Simulation summary

At the r²SCAN level, a neutral bromine vacancy (VBr) (site 2 of 2) in Na₂PbMnBr₆ in R3, No. 146 (vs. pure elements, 30 atoms/cell) shows a defect formation enthalpy ΔHf of 3.27 eV.
At the PBEsol level, CrIr5 in P4/mmm (remark: without LO-TO splitting) shows a top zone-centre optical mode of 268 cm-1.
At the r²SCAN level, the (100) face of V₈Mo in I4/mmm, No. 139 (8.9 Å thin film) shows a workfunction of 3.75 eV.
According to LDA, HfZr₃S₆Se₂ in P2/m, No. 10 has a calculated max. energy gap near EF of 0.415 eV and a calculated energy gap between occupied and unoccupied states of 0.415 eV.
At the r²SCAN level, TaMoRhCo in Fmmm shows an average volume per atom of 14.2 Å^3/atom.
At the LDA level, a neutral palladium vacancy (VPd) in BaIr₂PdGa₄ in R-3m, No. 166 (32 atoms/cell) shows a density of electronic states g(E) within roughly 0.4 eV on either side of the Fermi level of 0.406 states/eV per atom.
According to vdW-DF2, a neutral arsenic vacancy (VAs) (site 2 of 5) in In₃Ga₃PAs₅ in Pm, No. 6 (24 atoms/cell) has a calculated energy gap between occupied and unoccupied states of 0.000 eV.
At the EAM (force field) level, W₂Cu₃Pt₉Ni₂ in Fmm2, No. 42 shows a G_Hill of 53.37 GPa, an isotropic Young's modulus in the Voigt–Reuss–Hill (VRH) scheme of 147.8 GPa, a maximum phonon frequency at Γ (simulation cell) of 232.6 cm-1, a ΔH_mix relative to WPt₆Ni (P4/mmm) and WCu₆Ni (P4/mmm) of -112.4 meV/atom, a ν_VRH of 0.385 and an isotropic aggregate VP of 3.977 km s⁻¹.
At the BEEF-vdW level, Ta2MoN3 in P-6m2 shows a density of electronic states g(E) within roughly 0.4 eV on either side of the Fermi level of 0.366 states/eV per atom.
According to HSE06, the (10-10) face of Rb₃Na₂AuSb₂ in R-3m, No. 166 (8.3 Å thin film) has a calculated bandgap energy of 0.00 eV.
At the rVV10 level, In₅GaSe₃S₃ in Cm, No. 8 shows a G_Hill of 14.76 GPa, an isotropic Young's modulus in the Voigt–Reuss–Hill (VRH) scheme of 37.89 GPa and a ν_VRH of 0.283.
At the RS-DDH level, Mg₂ZnSn₅O₈ in Pmm2, No. 25 shows a calculated bandgap energy of 1.97 eV.
According to rVV10, ScTeI in P3m1 has an average volume per atom of 33.6 Å^3/atom.
According to PBEsol, a gallium atom occupying a zinc lattice site (GaZn) in ZnTa₂N₄ in I4₁/amd, No. 141 (substitution level 1/4) has a ΔE_sub of -0.69 eV.
At the HSE06 level, an indium atom occupying a zinc lattice site (InZn) in ZnAs₂ in P4₃2₁2, No. 96 (substitution level 1/16) (remark: doubtful: the cell isn't fully relaxed) shows a calculated max. energy gap near EF of 1.509 eV and a calculated energy gap between occupied and unoccupied states of 0.000 eV. When undoped ZnAs2 (monoclinic, P21/c) is measured, the band gap is 1.05 eV (exciton optical spectroscopy).
At the r²SCAN level, YCu₄As₂ in P4₂/mnm, No. 136 shows an average volume per atom of 15.3 Å^3/atom.
At the r²SCAN level, InGaAl₈P₈Sb₂ in C2, No. 5 shows a ΔEf of -0.56 eV per atom.
According to LDA, the (110) surface of Y2RuNi in P4/mmm (7.1 Å film) has a workfunction of 3.33 eV.
According to r²SCAN, RuCu4Ni4 in I4/mmm has a bulk modulus of 197 GPa.
According to r²SCAN, the (100) face of Cr₃Al₄ in I4/mmm, No. 139 (7.5 Å thin film) (remark: doubtful: it includes the strain energy of another functional's geometry) has a γ_surf of 1.86 J/m^2.
At the MACE-MPA-0 (machine-learned potential) level, a neutral Al-on-Zr antisite (site 3 of 3) in Zr3Ta3Al2C4 in P3m1 (36-atom cell, from the pure elements) shows a defect formation enthalpy ΔHf of 3.75 eV.
At the PBEsol level, a neutral hafnium vacancy (VHf) (14-fold site) in Hf₆FeGe₂ in P31m, No. 157 (27 atoms/cell) shows a density of electronic states g(E) within roughly 0.4 eV on either side of the Fermi level of 0.885 states/eV per atom.
According to HSE06, the (001) surface of Cd2SiO4 in Fddd (5.9 Å film) has a calculated bandgap energy of 2.87 eV.
At the r²SCAN level, a neutral calcium vacancy (VCa) in CaZn₄Si₃ in P4/mmm, No. 123 (32 atoms/cell) shows a mean outward displacement of first-shell atoms from the defect site of -0.043 angstrom and a maximum atomic displacement in the host lattice of 0.081 angstrom.
According to SevenNet-0 (machine-learned potential), an antimony atom occupying a selenium lattice site (SbSe) in Al₄C₂SSe in I-4, No. 82 (substitution level 1/8) has a ΔE_sub of 2.36 eV.
According to r2SCAN+rVV10, Ag₉ZnIn₂ in P4/mmm, No. 123 has a density of electronic states g(E) within roughly 0.4 eV on either side of the Fermi level of 0.274 states/eV per atom.
At the BEEF-vdW level, the (110) face of LaCu₂SnSb in P4/nmm, No. 129 (4.4 Å thin film) (remark: doubtful: the cells may differ in a second way, such as a distortion that only some of them made, so their differences needn't come from the stated change) shows a workfunction of 4.16 eV.
According to PBEsol, an arsenic atom occupying a germanium lattice site (AsGe) (site 9 of 11) in SnGe₁₁ in P1, No. 1 (substitution level 1/33) has a density of electronic states g(E) within roughly 0.4 eV on either side of the Fermi level of 0.160 states/eV per atom.
According to r2SCAN+SOC, the (100) face of YRu₂CP in Cmcm, No. 63 (5.6 Å thin film) has a density of electronic states g(E) within roughly 0.2 eV on either side of the Fermi level of 0.659 states/eV per atom.
At the r²SCAN level, the (11-20) face of Pt₂SnBi in P-6m2, No. 187 (8.5 Å thin film) shows a γ_surf of 0.85 J/m^2.
At the MS-PBEl level, the (001) face of Y₂AgSe in Cmcm, No. 63 (6.2 Å thin film) shows a density of electronic states g(E) within roughly 0.2 eV on either side of the Fermi level of 0.771 states/eV per atom.
According to HSE06, Al substituting for Mg in BaMg2Sb2 in I4/mmm (1 in 18) has a calculated max. energy gap near EF of 0.729 eV and a calculated energy gap between occupied and unoccupied states of 0.000 eV.